Calculated properties

A neutral Se vacancy in a sheet of PtSSe (36-atom cell, from the pure elements) was studied in PET-OMat-S (machine-learned potential), where its formation energy E_f equals 1.65 eV.
Within r2SCAN+rVV10, a 2D sheet of ordered Sb₂S₀.₅Se₁.₅Te [Cm] (2 layers) is found to have a calculated electronic band gap of 0.40 eV.
A (110) slab of ordered Hf₀.₅Zr₀.₅N [P4/mmm] (4.6 Å film) was studied in PET-MAD-S 1.6 (machine-learned potential), where its E_surf equals 1.56 J/m².
Within DFT (PBEsol), a 2D sheet of ordered W₀.₅Mo₀.₅S₁.₂₅Se₀.₇₅ (remark: doubtful) is found to have a conduction band minimum below the vacuum level of 3.61 eV.
A (100) slab of ordered Hf₀.₅Ti₀.₅O₂ [C2/m] (10.1 Å film) was studied in DFT (PBEsol), where its conduction band minimum below the vacuum level equals 3.66 eV.
Within PBE+D3(BJ), ordered AlP₀.₅As₀.₅ [R3m] is found to have a CBM effective mass of 0.32 m₀.
A neutral missing aluminum atom (v_Al) (next to 8 Al and 4 W) in NbWAl₆ [P4/mmm] (32-atom cell) was studied in DFT (PBEsol) (remark: doubtful), where its D(E) averaged from about 0.4 eV below to about 0.4 eV above EF equals 0.162 states/eV per atom.
Within DFT-LDA, a 2D sheet of ZrSnSSe₃ [Cm] (2 layers) is found to have a calculated electronic band gap of 0.00 eV.
Within DFT (PBEsol), HfWIr₂O₈ [Pmmm] is found to have a D(E) averaged from about 0.4 eV below to about 0.4 eV above EF of 0.400 states/eV per atom.
LaCuSb₂ [P4/nmm] was studied in DFT (PBEsol), where its a-axis lattice constant equals 4.342 Å, its c-axis length equals 10.19 Å, its ρ equals 7.708 g/cc, its average nearest-neighbour interatomic distance equals 2.898 Å and its separation of the closest pair of atoms equals 2.644 Å. In the lab, LaCuSb2 (P4/nmm) shows a = 4.367, c = 10.373 Å (295 K, powder XRD with Si standard).
ordered Mg₀.₄Zn₀.₆S₀.₆Se₀.₄ [R3m] was studied in DFT (PBEsol), where its incompressibility equals 63 GPa.
A sheet of Sb2Se2Te [R-3m] (1 layer) was studied in PBE0@PBE, where its calculated minimum direct band gap equals 2.007 eV.
A 2D sheet of ordered GaTe₀.₅Se₀.₅ [R3m] (2 layers) was studied in HSE06@PBE, where its calculated minimum direct band gap equals 1.611 eV. As measured, GaTe0.5Se0.5 (alloy, monoclinic, C2/m) has a band gap of 1.8 eV (nanostructure, photoluminescence).
A 2D sheet of Ti₂CTe₂ [I4/mmm] (2 layers) was studied in rVV10, where its cleavage energy Ecl equals 0.47 J/m².
The (100) surface of Fe2Ni3 [C2/m] (3.5 Å film) was studied in EAM (force field), where its E_surf equals 1.76 J/m².
A bismuth atom occupying a selenium lattice site (Bi_Se) (site 3 of 5) in ordered PtSe₁.₂₅Te₀.₇₅ [P3m1] (6.67% Bi) was studied in DFT-LDA, where its D(E) averaged from about 0.4 eV below to about 0.4 eV above EF equals 0.323 states/eV per atom.
A potassium atom occupying a barium lattice site (K_Ba) in Ba₃P [P-31m] (1 in 18) was studied in r2SCAN meta-GGA, where its substitutional energy equals 0.55 eV.
TiTaSi₄ [Amm2] was studied in DFT (PBEsol), where its D(E) averaged from about 0.2 eV below to about 0.2 eV above EF equals 0.459 states/eV per atom.
The (100) surface of LaIrGe3 [I4mm] (8.9 Å film) was studied in PET-OMat-S (machine-learned potential), where its E_surf equals 0.92 J/m².
A (001) slab of HfTi₂V₂N₅ [Immm] (7.5 Å film) was studied in DFT (PBE), where its D(E) averaged from about 0.2 eV below to about 0.2 eV above EF equals 0.647 states/eV per atom.
Within DFT (PBEsol), the (10-10) surface of Sc2AlN3 [P-3m1] (5.4 Å film) is found to have an ionisation energy of 5.00 eV.
Within r2SCAN+D3(BJ), a (100) slab of Al₃P₂As [I-4m2] (5.9 Å film) is found to have a conduction band minimum below the vacuum level of 5.10 eV.
A (11-20) slab of AlB2-type CaGa₂ [P6/mmm] (10.8 Å film) was studied in DFT (PBE), where its average nearest-neighbour interatomic distance equals 2.789 Å, its separation of the film's two opposite outermost atomic planes equals 9.075 Å and its separation of the closest pair of atoms equals 2.532 Å.
A lead atom occupying a sodium lattice site (Pb_Na) (site 2 of 3) in Na₂TaO₃ [C2/m] (1 in 12) was studied in DFT (PBEsol), where its net spin magnetization integrated over the cell equals 1 μB and its largest on-site spin moment equals 0.063 μB.